Calculations on ordered AuBr0.5I0.5 (space group P-421m, no. 113) (-0.5% [110] uniaxial strain) with DFT (LDA) yield a theoretical Eg^dir of 1.355 eV. With DFT-HSE06, we obtain for Be2MgHgSe4 (space group I-4) a theoretical Eg^dir of 2.597 eV. Calculations on SbNS2Cl6 (space group Immm, no. 71) (P = 1 GPa) with r²SCAN+rVV10 yield a theoretical Eg^dir of 1.993 eV. In experiments on HgTe (F-43m), the band gap is 0.0 eV (300 K). With CAM-B3LYP, we obtain for wurtzite HgTe (space group P63mc) a theoretical Eg^dir of 2.078 eV. With DFT-r2SCAN, we obtain for Ge3TiO8 (space group Pmmm, no. 47) (at the lattice parameters of Ge3SiO8) (remark: doubtful: two programs disagree under PBEsol) a theoretical Eg^dir of 2.041 eV. Calculations on Mg2As2O7 (space group C2/m, no. 12) (P = 15 GPa) with PBEsol0 yield a theoretical Eg^dir of 7.013 eV. Calculations on BeSO4 (space group I-4, no. 82) (P = 4.5 GPa) with GLLB-SC yield a theoretical Eg^dir of 11.78 eV. With DFT (LDA), we obtain for LiKTe (space group P4/nmm, no. 129) a theoretical Eg^dir of 2.592 eV. Calculations on GaAl2Lu2N5 (space group R-3m, no. 166) (-2.4% [1-100] uniaxial strain) with PBE0 yield a theoretical Eg^dir of 3.710 eV. With DD-r²SCANH, we obtain for ordered LiLuS0.5Te1.5 (space group C2, no. 5) a theoretical Eg^dir of 3.823 eV. When Li2GeO3 (Cmc21) is measured, the optical gap is 6.0 eV. Calculations on Li2GeO3 (space group Cc, no. 9) with DFT-HSE06 yield a theoretical Eg^dir of 5.456 eV. Calculations on GaAlB2N4 (space group Amm2) (-1.6% biaxial strain in the (001) plane) with PBEsol+D3 yield a theoretical Eg^dir of 3.230 eV.